DFT results

In4AlBP2Bi4 (C222) (1 + 1 superlattice) was studied in r²SCAN, where its near-Fermi-level density of states (DOS, window half-width ≈ 0.4 eV) equals 0.089 states/eV per atom.
α-Ta$_{2}$C (P$\bar{3}$m1) was studied in MACE-MPA-0 (machine-learned potential), where its volume equals 13.8 A^3/atom. In the lab, it shows a volume of 13.77 Å³/atom (293 K, diffraction).
In$_{2}$Se$_{2}$TeS (Cm) ((1,1) superlattice) was studied in PET-MAD-S 1.6 (machine-learned potential), where its volume equals 27.9 A^3/atom.
Within LAK, NbRu$_{3}$ (P6$_{3}$/mmc) is found to have a near-Fermi-level density of states (DOS, window half-width ≈ 0.4 eV) of 1.117 states/eV per atom.
Within HSE06, Pd$_{2}$Pt$_{2}$NiCu$_{3}$ (P4/mmm) ((2,2) superlattice) (remark: doubtful: it includes the strain energy of another functional's geometry) is found to have a formation energy per atom of -0.21 eV/atom.
Within PBEsol, SnWO4 (I41md) is found to have a formation energy per atom of -1.77 eV/atom. When SnWO4 (phase not stated) is measured, the formation enthalpy is -1163 kJ/mol (298 K).
CaLaCu$_{2}$Si$_{4}$ (Amm2) was studied in vdW-DF3-opt2 (remark: doubtful: it includes the strain energy of another functional's geometry), where its formation energy per atom equals -0.52 eV/atom.
Ag$_{4}$Au$_{2}$InSn (P3m1) ((1,1) superlattice) was studied in PBEsol, where its formation energy per atom equals 0.02 eV/atom.